Crystal, Symmetry, System, Method, V/N [Å^3/atom], expt.
beta-As₂Te₃, -, (0001)-plane biaxial strain: -0.8%, HSE06+D3(BJ), 25.8, unstrained As2Te3 (C2/m): volume 28.25 Å³/atom (diffraction)
KTaO3, R-3, -, PET-OMAD-S (machine-learned potential), 15.1, "KTaO3 (Pm-3m): volume 12.69 Å³/atom (298 K, diffraction)"